Computed values

monoclinic In6Se7 [P2_1/m], uniaxial [100] strain of +2%
functional: PBEsol
volume: 25.5 Å3/atom
experiment: unstrained In6Se7 (P21): volume = 25.55 Å³/atom (diffraction)

orthorhombic CdB4Ge [Pmmm]
functional: MACE-MPA-0 (machine-learned potential)
remark: doubtful: it relaxed to a cell whose proportions differ from the given one's by over 8%
frequency of the lowest Γ-point optical mode (negative values denote imaginary frequencies): -223.3 1/cm

orthorhombic Li2SrTaNbO7 [Cmmm]
functional: PBEsol
ΔE_f: -2.84 eV/atom

rhombohedral GaAlNAs [R3m]
functional: LDA
density of electronic states g(E) within roughly 0.2 eV on either side of the Fermi level: 0.134 states/eV per atom

hexagonal PbBi [P-6m2]
functional: PBEsol
theoretical density: 11.47 g cm⁻³
mean nearest-neighbor separation: 3.417 angstrom
a: 3.417 angstrom
cell parameter along the c axis: 5.958 angstrom
shortest Pb nearest-neighbor distance: 3.417 angstrom

monoclinic Pt8GeSi3 [P2/m], ε_biax = +1% in the (001) plane, all other strains zero
functional: PBE
computed energy gap: 0.00 eV

rhombohedral Ag2HN [R3m]
functional: PBE+D3(BJ)
ΔE_f: 0.66 eV/atom

cubic ZnIn2Se4 [Fd-3m], constrained to the ZnIn2S4 lattice
functional: PBEsol
mean nearest-neighbor separation: 2.415 angstrom
avg. NN distance at the Se site (4 neighbors): 2.549 angstrom

AlB2-type CrB2
functional: SCAN
remark: doubtful: it includes the strain energy of another functional's geometry
ΔE_f: -0.27 eV/atom
experiment: formation enthalpy = -30 kcal/mol (298 K)

orthorhombic GaAl3B4N8 [Pmm2]
functional: r2SCAN+D3(BJ)
computed smallest direct gap: 2.798 eV

Ag [Im-3m]
functional: PW91
volume: 17.8 Å3/atom
experiment: Ag (Fm-3m): volume = 17.05 Å³/atom (293 K, diffraction)

trigonal CdS [P3m1]
functional: r²SCAN
volume: 25.5 Å3/atom
experiment: CdS (F-43m): volume = 24.81 Å³/atom (diffraction)

TaNbB2 [R-3m]
functional: vdW-DF-cx
remark: doubtful: it includes the strain energy of another functional's geometry
ΔE_f: -0.71 eV/atom

orthorhombic In2AlSb3 [C222_1]
functional: PBEsol
K_0: 46 GPa

orthorhombic Ni2LiAg3H4 [Amm2]
functional: PET-OMat-S (machine-learned potential)
ΔE_f: 0.07 eV/atom

orthorhombic LiHS [Ama2], under +6.75% shear between [001] and [010]
functional: GW (G0W0 from PBE)
computed smallest direct gap: 5.776 eV

monoclinic KInP2S7 [C2], -1.5% isotropic strain within the (010) plane
functional: r²SCAN
remark: doubtful
electron effective mass: 1.74 m_e

Sn3C2Ge [P3m1], at 4 GPa
functional: r2SCAN+rVV10
relative change in volume ΔV/V_0: -6.356 %

tetragonal VMnZn6 [P4/mmm], -0.8% isotropic strain within the (001) plane
functional: LDA
net magnetic moment μ: 0.18 μB/atom

MgPd2In [Fm-3m]
functional: PBE
theoretical density: 8.543 g cm⁻³
mean nearest-neighbor separation: 2.811 angstrom
a: 6.492 angstrom
avg. NN distance at the Pd site (8 neighbors): 2.811 angstrom

orthorhombic BaC8 [Fddd]
functional: r²SCAN
density of electronic states g(E) within roughly 0.4 eV on either side of the Fermi level: 0.177 states/eV per atom

GeSiO4 [C2], +2.4% uniaxial strain along [100], other dimensions held
functional: PBE
computed energy gap: 3.68 eV

trigonal Al3PAs2 [P3m1]
functional: PBEsol
m_h* (harmonic average over directions): 0.269 m_e
Voigt–Reuss–Hill shear modulus: 41.45 GPa
VRH Young's modulus: 105.4 GPa
c11: 140.3 GPa
c12: 49.54 GPa

Ba2RuNbO6 [P4/mmm]
functional: PW91
density of electronic states g(E) within roughly 0.2 eV on either side of the Fermi level: 0.248 states/eV per atom
spin polarization P close to the Fermi level: -42.06 %
largest atomic spin magnetic moment: 0.988 Bohr magnetons

cubic Sr2TiSnO6 [Fm-3m], ε_biax = +2% in the (001) plane, all other strains zero
functional: PBEsol
strain energy: 11.57 meV per atom
average of the two in-plane principal stresses (tension taken as positive): 7.341 GPa

orthorhombic Sc3InN4 [Cmmm], -2.4% isotropic strain within the (001) plane
functional: PBE
electron effective mass: 0.30 m_e

SnS2, free-standing 2D crystal
functional: HSEsol
computed energy gap: 2.33 eV

rhombohedral PbCaTi2O6 [R3m]
functional: PET-MAD-S 1.6 (machine-learned potential)
volume: 12.0 Å3/atom

hexagonal Ho2Ni12As7 [P-6]
functional: PBE
a: 9.339 angstrom
cell parameter along the c axis: 3.827 angstrom

TiNbCSi [R3m], at 6 GPa
functional: PET-MAD-S 1.6 (machine-learned potential)
volume: 13.0 Å3/atom

cubic SrZrO3 [Pm-3m], at a pressure of 5 GPa
functional: PET-MAD-S 1.6 (machine-learned potential)
Voigt–Reuss–Hill shear modulus: 100.9 GPa
VRH Young's modulus: 255.4 GPa
c11: 378.2 GPa
c12: 82.46 GPa
c44: 77.84 GPa
Voigt-Reuss-Hill Poisson ratio ν_VRH: 0.265
experiment: SrZrO3 (Pnma) at ambient pressure: Poisson's ratio = 0.25; SrZrO3 (perovskite, Pnma): Young's modulus = 169.5 GPa (ceramic, pressureless sintered, nanoindentation)

B2 WMo [Pm-3m]
functional: vdW-DF2
volume: 16.9 Å3/atom